Simulation summary

formula & space group & system & functional & remark & volume [Å³/atom] & experimental value \\
\hline
trigonal Mg$_{3}$Mn$_{3}$Se$_{2}$Te$_{4}$ & P3m1 & - & SevenNet-0 (machine-learned potential) & - & 30.9 & - \\
half-Heusler ZrPtPb & - & - & PET-OMAD-S (machine-learned potential) & - & 22.1 & - \\
orthorhombic Ta & Cccm & - & r²SCAN & - & 18.4 & Ta (P-421m): volume 18.41 Å³/atom (diffraction) \\
tetragonal CHN & I4mm & at 2 GPa & MACE-MPA-0+D3(BJ) (machine-learned potential) & - & 9.6 & - \\
rhombohedral MgAlInPbO$_{6}$ & R3 & - & r²SCAN & - & 11.4 & - \\
trigonal HfSn$_{3}$SSe$_{7}$ & P3m1 & - & LDA & - & 24.1 & - \\
orthorhombic Ir$_{3}$Ni$_{4}$ & Imm2 & - & SevenNet-0 (machine-learned potential) & - & 12.6 & - \\
Sn4GeS4Se6 & P3m1 & - & rev-vdW-DF2 & - & 24.2 & - \\
tetragonal TiAu$_{4}$ & I4/m & [110] axis strained uniaxially by +3% & EAM (force field) & - & 17.5 & - \\
tetragonal Ru$_{2}$CoPt$_{4}$Al & P4/mmm & - & HSE06 & not the ground state; doubtful & 14.3 & - \\
tetragonal NaCuPS$_{4}$ & I-4 & - & PBEsol & - & 22.4 & - \\
tetragonal SnAs$_{2}$Se$_{2}$Te$_{2}$ & I-4m2 & - & PET-OMat-S (machine-learned potential) & - & 27.5 & - \\
hexagonal WS$_{2}$ & P-6m2 & - & GFN1-xTB (tight binding) & doubtful: it relaxed to a cell whose proportions differ from the given one's by over 8% & 17.5 & WS2 (R3m): volume 17.74 Å³/atom (diffraction) \\
trigonal Ba$_{3}$CaHf$_{2}$O$_{8}$ & P-3m1 & - & r²SCAN & - & 17.9 & - \\
triclinic C$_{8}$H$_{16}$N$_{2}$O$_{8}$S$_{2}$ & P-1 & at a pressure of 3 GPa & r²SCAN+D3(BJ) & - & 8.0 & C8H16N2O8S2 (P-1) at ambient pressure: volume 9.32 Å³/atom (295 K, diffraction) \\
tetragonal ScPt$_{5}$Pb$_{2}$ & I4/mmm & - & r²SCAN & - & 20.7 & - \\